DFT results

Ni2PtCu4Al3 (space group P3m1, #156), at 16 GPa by DFT (r2SCAN) → volume 12.6 Å³ per atom
Ti2Ir6B (space group Fm-3m, #225) by DFT (r2SCAN) → volume 13.8 Å³ per atom
Zr4Ta4SiGe3 (space group Pm, #6) by hybrid DFT (HSE06) → volume 18.3 Å³ per atom
C5H10N10O2 (space group P-1, #2), at 0.5 GPa by r²SCAN+D3(BJ)-ATM → volume 9.8 Å³ per atom [measured: C5H10N10O2 (P-1) at ambient pressure: volume 10.41 Å³/atom (100 K, diffraction)]
Sn3SeTe2 (space group P-3m1, #164), -0.5% uniaxial strain along [0001] by PET-OMAD-S (machine-learned potential) → volume 29.3 Å³ per atom
Hf2PtNiSi2 (space group R3m, #160) by DFT (PBEsol) → volume 17.1 Å³ per atom
NiAs-type PdTe by DFT (PBEsol) → volume 21.0 Å³ per atom [measured: volume 21.17 Å³/atom (diffraction)]
KAcCl4 (space group P4/mmm, #123) by DFT (PBEsol) → volume 29.7 Å³ per atom